{"formula": "HfMo2", "sg": "Fd-3m", "case": "neutral Mo-on-Hf antisite, 24-atom cell", "xc": "GGA-PBEsol", "average DOS within approximately ±0.4 eV of the Fermi level [states/eV per atom]": 0.665}
{"formula": "TiIrO4", "sg": "#65", "case": "neutral missing titanium atom (VTi), 24-atom host supercell", "xc": "GGA-PBEsol", "average DOS within approximately ±0.4 eV of the Fermi level [states/eV per atom]": 0.563}
{"formula": "Ni3Fe", "sg": "Pmmn", "experiment": "Fe0.25Ni0.75 (Pm-3m): saturation moment per atom 1.22 μB (single crystal, 300 K, atomically ordered, volume magnetization)", "xc": "GGA-PBEsol", "net spin moment [Bohr magnetons per atom]": 1.12}
{"formula": "CdZnSe2", "sg": "R3m", "case": "(11-20) surface, 6.1 Å film", "xc": "HSE06@PBE", "electron affinity [eV]": 3.59}
{"formula": "CoSn2", "sg": "I4/mcm", "case": "(101) surface, 4.1 Å film", "xc": "GGA-PBEsol", "WF [eV]": 4.48}
{"formula": "MgZn5O6", "sg": "#146", "case": "substitutional lithium impurity at the zinc site (LiZn) (site 1 of 3), 1/20 substitution", "xc": "PET-OMAD-S (machine-learned potential)", "energy of substitution [eV]": -0.15}
{"formula": "TaAsP", "sg": "#8", "xc": "GGA-PBEsol", "theoretical density [g/cm3]": 9.533, "average distance from each atom to its closest neighbor [Å]": 2.513, "length of lattice vector a [Å]": 9.106, "b-axis lattice constant [Å]": 3.316, "length of lattice vector c [Å]": 13.34, "lattice angle β of the conventional cell [degrees]": 96.88}
{"formula": "CoRu (1 1 0)", "sg": "#123", "case": "t_film = 10.8 Å", "xc": "GGA-PBEsol", "surface energy γ [J/m2]": 3.21}
{"formula": "ZrHfTi2N4", "sg": "#12", "xc": "GGA-PBEsol", "theoretical density [g/cm3]": 8.352, "average distance from each atom to its closest neighbor [Å]": 2.161, "length of lattice vector a [Å]": 10.21, "b-axis lattice constant [Å]": 3.102, "length of lattice vector c [Å]": 5.378, "lattice angle β of the conventional cell [degrees]": 100.1}
{"formula": "2H-VS2", "sg": "P63/mmc", "case": "sheet, 4 layers", "xc": "PBE+D3(BJ)", "WF [eV]": 5.98}
{"formula": "Nb3N5", "sg": "Cmcm", "case": "(001) surface, 5.2 Å film", "xc": "GGA-PBE", "electron affinity [eV]": 4.88}
{"formula": "SnGe3Se2Te2", "sg": "#6", "xc": "SevenNet-l3i5 (machine-learned potential)", "bulk modulus K [GPa]": 31}
{"formula": "TaWN2 (11-20)", "sg": "#156", "case": "t_film = 6.1 Å", "xc": "GGA-PBEsol", "surface energy γ [J/m2]": 1.48}
{"formula": "α-magnesium bismuthide", "case": "substitutional antimony impurity at the magnesium site (SbMg) (6-fold site), 1/18 substitution", "xc": "GGA-PBEsol", "length of lattice vector a [Å]": 4.690, "length of lattice vector c [Å]": 7.330, "average bond length at the dopant site (6 nearest neighbors) [Å]": 3.211, "change in cell volume per atom [%]": 1.458}
{"formula": "Pt3Se4Te2", "sg": "C2/m", "case": "(100) surface, 13.4 Å film", "xc": "GGA-PBEsol", "WF [eV]": 5.27}
{"formula": "ZrWC2 (11-20)", "sg": "#187", "case": "t_film = 7.6 Å", "xc": "GGA-PBEsol", "surface energy γ [J/m2]": 2.73}
{"formula": "SnGe", "sg": "F-43m", "case": "neutral Sn vacancy, 32-atom cell", "xc": "GGA-PBE", "average outward relaxation of the first-neighbor shell around the defect [Å]": -0.506, "displacement d_max of the most displaced host atom [Å]": 0.506}
{"formula": "PtSi4", "sg": "#125", "xc": "GGA-PBE", "remark": "without LO-TO splitting", "maximum zone-center phonon frequency (no LO-TO splitting) [cm⁻¹]": 347}
{"formula": "Ag5Pb2O6", "sg": "P-31m", "case": "neutral O vacancy, 26-atom cell", "xc": "GGA-PBE", "average outward relaxation of the first-neighbor shell around the defect [Å]": -0.092, "displacement d_max of the most displaced host atom [Å]": 0.400}
{"formula": "InAlPAs", "sg": "P3m1", "case": "S substituting for P, 1 in 9", "xc": "GGA-PBEsol", "remark": "doubtful", "total magnetization of the cell [μB]": 0.002, "largest atomic spin magnetic moment [μB]": 0.000}
{"formula": "Sb2SeSTe", "sg": "P2/m", "case": "Al substituting for Sb (next to 2 S, 1 Se and 3 Te), 1 in 16", "xc": "PBE+D3(BJ)", "theoretical largest spacing between adjacent energy levels near the Fermi level [eV]": 0.623, "theoretical ε(lowest unoccupied) − ε(highest occupied) [eV]": 0.623}
{"formula": "AlGa3B2P6", "sg": "Pm", "xc": "GGA-PBE", "theoretical largest spacing between adjacent energy levels near the Fermi level [eV]": 0.843, "theoretical ε(lowest unoccupied) − ε(highest occupied) [eV]": 0.843}
{"formula": "rock-salt lead telluride (1 1 0)", "sg": "#225", "case": "t_film = 11.6 Å", "experiment": "bulk PbTe (rock salt, Fm-3m): band gap 0.19 eV (4 K, earlier experiment)", "xc": "PBE0@PBE", "theoretical energy gap [eV]": 1.30}
{"formula": "TiRu2 (0 0 1)", "sg": "#141", "case": "t_film = 17.6 Å", "xc": "PET-MAD-S 1.6 (machine-learned potential)", "surface energy γ [J/m2]": 2.52}
{"formula": "GeSiO4", "sg": "C2", "case": "N substituting for O (site 2 of 5), 4.17% N", "xc": "GGA-PBE", "total magnetization of the cell [μB]": 1, "largest atomic spin magnetic moment [μB]": 0.277}
{"formula": "cesium hexafluoronickelate(IV) (Cs2NiF6)", "sg": "#225", "case": "(1 1 0)-oriented surface, t_film = 12.5 Å", "xc": "GGA-PBEsol", "electron affinity [eV]": 5.99}
{"formula": "CuAl3", "sg": "#12", "case": "neutral aluminum-on-copper antisite (AlCu), 48-atom host supercell", "xc": "vdW-DF-cx", "average DOS within approximately ±0.4 eV of the Fermi level [states/eV per atom]": 0.331}
{"formula": "TiNbAlC", "sg": "#164", "xc": "LAK", "average DOS within approximately ±0.4 eV of the Fermi level [states/eV per atom]": 0.315}
{"formula": "CoNiGe2 (0 1 0)", "sg": "#26", "case": "t_film = 6.0 Å", "xc": "MACE-MPA-0 (machine-learned potential)", "surface energy γ [J/m2]": 1.81}
{"formula": "stannous fluoride (SnF2)", "sg": "#225", "case": "(1 1 1)-oriented surface, t_film = 10.0 Å", "xc": "GGA-PBEsol", "surface energy γ [J/m2]": 0.15}
{"formula": "YTiAl2O6", "sg": "#146", "case": "substitutional lead impurity at the aluminum site (PbAl) (site 1 of 2), 25% Pb substitution", "xc": "B3LYP", "remark": "doubtful: the cells may differ in a second way, such as a distortion that only some of them made, so their differences needn't come from the stated change", "theoretical largest spacing between adjacent energy levels near the Fermi level [eV]": 2.481, "theoretical ε(lowest unoccupied) − ε(highest occupied) [eV]": 1.127, "largest atomic spin magnetic moment [μB]": 0.403}
{"formula": "wurtzite-stannite Cu2MnGeS4", "xc": "r²SCAN", "net spin moment [Bohr magnetons per atom]": 0.62}